beta-moly disilicide; SevenNet-l3i5 (machine-learned potential); volume 13.6 Å³/atom; vs measured: MoSi2 (I4/mmm): volume = 13.42 Å³/atom (diffraction)
CrN (space group I4/mmm), at 2.5 GPa; GGA-PBEsol; net magnetic moment 0.00 μB/atom